Simulation summary

When HfTaN₂ (hafnium tantalum nitride) (P4/mmm, No. 123) is calculated with DFT (r2SCAN), the volume is 11 Å³/atom. When Sr15LaBi12Br4 (C2221) is calculated with r2SCAN+rVV10, the volume is 36 Å³/atom. We ran DFT (r2SCAN) on MnPtGe (manganese platinum germanide) (F-43m, No. 216) and found that its volume is 17 Å³/atom. When NaGa4N4H (P3m1) is calculated with hybrid DFT (HSE06), the volume is 12 Å³/atom. When Cu3GaS4 (P3m1) is calculated with DFT (r2SCAN), the volume is 18 Å³/atom. We ran DFT-PBEsol on HgPt₂O₆ (mercury platinum oxide) (Pnnm, No. 58) and found that its volume is 11 Å³/atom. We ran r2SCAN+rVV10 on AcTa2O6 (Cmcm) and found that its volume is 14 Å³/atom. In the lab, RbCuO (I4/m) shows a volume of 22.12 Å³/atom (diffraction). When RbCuO (rubidium copper oxide) (Cmcm, No. 63) is calculated with r2SCAN+U, the volume is 23 Å³/atom. When MgMnTeO₆ (P312, No. 149) is calculated with hybrid DFT (HSE06), the volume is 11 Å³/atom. When Mn₆Sc₂S₉ (manganese scandium sulfide) (P-31m, No. 162) is calculated with DFT (r2SCAN), the volume is 18 Å³/atom. We ran hybrid DFT (HSE06) on Ge₇SiO₁₆ (Cmmm, No. 65) and found that its volume is 9 Å³/atom. When Lu2MoCo2 (Immm) is calculated with DFT (r2SCAN), the volume is 18 Å³/atom. When Rb₄Cu₆O₅ (rubidium copper oxide) (P6₃/m, No. 176) is calculated with r2SCAN+U, the volume is 20 Å³/atom. We ran r2SCAN+rVV10 on NiPtS₂Cl₂ (R-3m, No. 166) and found that its volume is 20 Å³/atom. We ran DFT (r2SCAN) on Ba₂PtSi (barium platinum silicide) (Cmcm, No. 63) and found that its volume is 28 Å³/atom. We ran DFT (r2SCAN) on LuHO (P21/c) and found that its volume is 13 Å³/atom.